Simulation summary

We ran SevenNet-l3i5 (machine-learned potential) on tetragonal MnFe2Ga (space group I4/mmm) and found that its volume is 11.7 A^3/atom.
When rhombohedral Zr2CN (space group R-3m) (uniaxial [11-20] strain of -1.5%) is calculated with PET-OMAD-S (machine-learned potential), the volume is 12.2 A^3/atom.
When trigonal LiAg2H6 (space group P321) (biaxially strained by -3% in the (10-10) plane) is calculated with SevenNet-0 (machine-learned potential), the volume is 9.3 A^3/atom.
We ran optB88-vdW on NbNi9Al2 (space group P4/mmm) and found that its volume is 11.7 A^3/atom.
We ran PET-MAD-S 1.6 (machine-learned potential) on trigonal WSi3C4 (space group P3m1) and found that its volume is 10.9 A^3/atom.
We ran r2SCAN meta-GGA on face-centered cubic Ir (at p = 12 GPa) and found that its volume is 13.9 A^3/atom. When Ir (Fm-3m) at ambient pressure is measured, the volume is 14.15 Å³/atom (diffraction).
When orthorhombic Cs2MnS2 (space group Ibam) (uniaxial [001] strain of +2%) is calculated with PET-OMat-S+D3(BJ) (machine-learned potential), the volume is 32.7 A^3/atom. When unstrained Cs2MnS2 (Ibam) is measured, the volume is 33.54 Å³/atom (diffraction).
When rhombohedral Ni3PSn2Cl (space group R3m) (uniaxial [11-20] strain of +1%) is calculated with GGA-PBE, the volume is 17.0 A^3/atom.
When monoclinic TaNbCN (space group Pm) is calculated with PW91, the volume is 11.3 A^3/atom.
We ran MACE-MPA-0 (machine-learned potential) on monoclinic CuCdZn2O4 (space group Pm) and found that its volume is 14.2 A^3/atom.
When MgAl2ZrO6 (space group R32) is calculated with GGA-PBE, the volume is 9.7 A^3/atom.
When monoclinic BiSb3SeTe5 (space group Cm) (biaxially strained by -4.5% in the (100) plane) is calculated with PBE+D3, the volume is 31.4 A^3/atom.
We ran GGA-PBEsol on KMgBi (space group P4/nmm) and found that its volume is 33.0 A^3/atom.
When orthorhombic Ba2ScTaO6 (space group Pmm2) is calculated with DFT-LDA (remark: doubtful), the volume is 13.4 A^3/atom.
We ran PET-OMat-S (machine-learned potential) on orthorhombic Sc2Hf5ZrN2 (space group Amm2) (biaxially strained by -0.75% in the (100) plane) and found that its volume is 18.5 A^3/atom.
We ran PET-OMAD-S (machine-learned potential) on W2MoO9 (space group P4/mmm) (at 10 GPa) and found that its volume is 13.2 A^3/atom.
We ran r2SCAN+rVV10 on B2 MgSc (uniaxial [110] strain of +1%) and found that its volume is 23.2 A^3/atom.
When fcc Pd is calculated with GGA-PBE, the volume is 15.3 A^3/atom. Measurements on it find a volume of 14.71 Å³/atom (diffraction).
We ran MACE-MPA-0 (machine-learned potential) on stannite Cu2MnSnS4 and found that its volume is 20.6 A^3/atom.
We ran Tersoff (force field) on wurtzite BeO (space group P6_3mc) (biaxially strained by +0.8% in the (10-10) plane) and found that its volume is 7.5 A^3/atom. When unstrained BeO (P63mc) is measured, the volume is 6.90 Å³/atom (diffraction).
When rhombohedral LaTaO2Se2 (space group R-3m) is calculated with GGA-PBEsol, the volume is 18.3 A^3/atom.
When rhombohedral Nb2Si3C4Ge (space group R3m) is calculated with rev-vdW-DF2, the volume is 13.0 A^3/atom.
When 3C-SiC (space group F-43m) (at 10 GPa) is calculated with GGA-PBEsol, the volume is 9.9 A^3/atom. Experiment gives SiC (F-43m) at ambient pressure a volume of 10.35 Å³/atom (diffraction).
When monoclinic TaNb2P3 (space group Cm) (Cm atomic arrangement with 50% mixed pairs) is calculated with GGA-PBEsol, the volume is 15.5 A^3/atom.